Computed values

According to PBE+D3(BJ), CdSe (P4/nmm) has a mean atomic volume of 24.2 A^3/atom. Experiment gives CdSe (P63mc) a volume of 28.05 Å³/atom (diffraction).
At the SevenNet-l3i5 (machine-learned potential) level, monoclinic Ir2GeSi (No. 4) shows a bulk elastic modulus of 127 GPa.
According to DFT (PBE), the (0 0 1) Si surface (13.7 Å layer with hydrogen surface passivation) has a film thickness t between the outermost non-hydrogen atom centers of 12.24 angstrom and a minimum pair distance r_min (H atoms omitted) of 2.354 angstrom.
According to r²SCAN+rVV10, the (100) surface of ε-Ag3Sn (Pmmn) (7.2 Å film) (remark: doubtful) has a mean density of states in a window of roughly ±0.2 eV centred on EF of 0.287 states/eV per atom.
At the DFT (PBEsol) level, the (1 1 0) tetragonal Al2CuCo surface (No. 123) (4.0 Å slab) shows a mean density of states in a window of roughly ±0.2 eV centred on EF of 0.687 states/eV per atom, a spin polarisation of the electronic states near the Fermi level of -30.50 % and a largest on-site spin moment of 0.561 μB.
At the PET-MAD-S 1.6+D3(BJ) (machine-learned potential) level, I on the Te site in rhombohedral Ga2TeSe (No. 160) (1 in every 7, with -1% equibiaxial strain parallel to (0001) in the ordered crystal's frame) shows an energy of substitution of 0.40 eV.
At the DFT (PBE) level, C on the N site in trigonal Hf2N2S (No. 164) (25% C substitution) (remark: doubtful: the moment doesn't fit the electron count, so bands are partly filled on this k-mesh) shows a calculated maximum gap around the Fermi energy of 0.459 eV and a calculated energy gap between occupied and unoccupied states of 0.000 eV.
According to PBEsol+D3(BJ), a neutral As-site vacancy (site 6 of 6) in monoclinic AlGaAs2 (No. 8) (36 atoms per supercell, pure elements as reference) (remark: doubtful: it includes the strain energy of another functional's geometry) has an E_form of 3.48 eV.
According to DFT (PBEsol), the (0 0 1) tetragonal LaSbTe surface (No. 129) (9.4 Å slab) has a surface energy of 0.38 J m-2.
At the RPBE level, the (0 0 1) rutile VO2 surface (4.3 Å slab) (remark: doubtful: it includes the strain energy of another functional's geometry) shows a surface energy of 1.18 J m-2.
According to MACE-MPA-0+D3(BJ) (machine-learned potential), the (1 0 0) orthorhombic In3PAsSb surface (No. 44) (8.7 Å slab) has a surface energy of 0.62 J m-2.
At the DFT (PBE) level, In3AsSb2 (Imm2) shows a mean atomic volume of 34.1 A^3/atom.
According to hybrid DFT (HSE06), a neutral In-site vacancy in trigonal GaInCu2O4 (No. 164) (simulation box of 32 atoms) has a calculated energy gap between occupied and unoccupied states of 0.000 eV, a total spin moment ms of the cell of 3 μB and a largest on-site spin moment of 0.293 μB.
At the DFT (PBEsol) level, Al on the Pb site in galena (PbS) (1 out of 16) (remark: doubtful: the moment doesn't fit the electron count, so bands are partly filled on this k-mesh) shows a total spin moment ms of the cell of 0.624 μB and a largest on-site spin moment of 0.131 μB.
At the r²SCAN+D3(BJ) level, P on the Se site (site 3 of 4) in orthorhombic ReMo2WSe8 (No. 44) (12.5% P substitution) (remark: doubtful: the average over energy may be far from the value at the Fermi level itself, and can even change the other way) shows a mean density of states in a window of roughly ±0.4 eV centred on EF of 0.336 states/eV per atom.
According to DFT (PBEsol), Zr2N2O (Pnma) has a mean atomic volume of 11.1 A^3/atom.
According to DFT (PBE), chalcopyrite CdGeAs2 (I-42d) has a formation energy per atom of -0.10 eV per atom. Measurements on it find a formation enthalpy of -64.8 kJ/mol.
According to DFT-LDA, NiAs-type CuSn (No. 194) has a mean atomic volume of 17.8 A^3/atom. As measured, CuSn (P63/mmc) has a volume of 19.33 Å³/atom (diffraction).
At the DFT (r2SCAN) level, a neutral Si-site vacancy (site 1 of 2) in orthorhombic NiPdSi2 (No. 31) (32 atoms per supercell, pure elements as reference) shows an E_form of 1.12 eV.
According to DFT (PBE), tetragonal InSc2YN4 (No. 119) has a unit-cell parameter a of 4.677 angstrom and a unit-cell edge length c of 9.326 angstrom.
According to DFT-LDA, AgCoAl (I4mm) (remark: doubtful: it includes the strain energy of another functional's geometry) has a formation energy per atom of -0.14 eV per atom.
According to DFT (PBE), the (110) surface of W2AlSi3 (P4mm) (9.1 Å film) has a mean density of states in a window of roughly ±0.2 eV centred on EF of 0.603 states/eV per atom.
At the PET-MAD-S 1.6 (machine-learned potential) level, the (11-20) hexagonal MoNbN2 surface (No. 187) (5.9 Å slab) shows a surface energy of 1.87 J m-2.
According to DFT (PBEsol), N on the S site (site 3 of 5) in trigonal Hg5CdS5Se (No. 156) (1 out of 15) has a unit-cell parameter a of 4.144 angstrom, a unit-cell edge length c of 20.46 angstrom, an avg. dopant–NN distance (4 neighbors) of 2.196 angstrom and an atomic volume change ΔΩ/Ω0 of -2.414 %.